mercury telluride (HgTe) in P3₂21, #154, -1% (112̄0) biaxial strain by DFT-PBEsol → volume per atom 29.5 A^3/atom; vs experiment: unstrained HgTe (F-43m): volume = 33.50 Å³/atom (diffraction)
RuIr₂ in I4/mmm, #139, same cell size and shape as RuPt₂ by DFT-r2SCAN → electrical resistivity at 300 K 9.6 micro-ohm cm